Simulation summary

Rh4Pd2Pt in R-3m
functional: PBEsol
volume: 14.0 Å³ per atom

tetragonal MnTi4O10 (manganese titanium oxide) in I4_1/a, No. 88
functional: r2SCAN
volume: 11.1 Å³ per atom

rhombohedral Co3LiGeO8 in R-3m, No. 166
functional: r2SCAN
volume: 10.1 Å³ per atom

orthorhombic Ga2AlN3 (gallium aluminum nitride) in Imm2, No. 44
functional: r2SCAN
volume: 11.1 Å³ per atom

tetragonal Na-Pt-Al compound Na4Pt4Al5 in I4/mmm, No. 139
functional: r2SCAN
volume: 22.8 Å³ per atom

K3W3O10 in Cmcm
functional: r2SCAN
volume: 13.6 Å³ per atom

rhombohedral Ra-Ba-Pt compound RaBaPt in R-3m, No. 166
functional: r2SCAN+rVV10
volume: 45.8 Å³ per atom

Rb7LiHf22Te48 in P1
functional: r2SCAN+rVV10
volume: 34.0 Å³ per atom

monoclinic ReMo2Ca2RbO12 in C2/c, No. 15
functional: r2SCAN
volume: 20.9 Å³ per atom

CuGe3SbTe in P3m1
functional: r2SCAN+rVV10
volume: 25.4 Å³ per atom

B2 GaNi in Pm-3m, No. 221
functional: revTPSS
volume: 11.8 Å³ per atom
expt.: volume 12.02 Å³/atom (diffraction)

tetragonal Ta7Ba2O8S2 in I4/mmm, No. 139
functional: r2SCAN
volume: 15.2 Å³ per atom

tetragonal Ag2KSbS4 in I-42m, No. 121
functional: r2SCAN+rVV10
volume: 24.6 Å³ per atom
expt.: volume 25.01 Å³/atom (diffraction)

rhombohedral NaSbTe2 in R-3m, No. 166
functional: r2SCAN+rVV10
volume: 31.1 Å³ per atom

tetragonal CuInSe2 (copper indium selenide) in P4/m, No. 83
functional: r2SCAN+rVV10
volume: 28.1 Å³ per atom
expt.: CuInSe2 (I-42d): volume 24.30 Å³/atom (293 K, diffraction)

Fe2RuIr in Fm-3m
functional: r2SCAN
volume: 13.2 Å³ per atom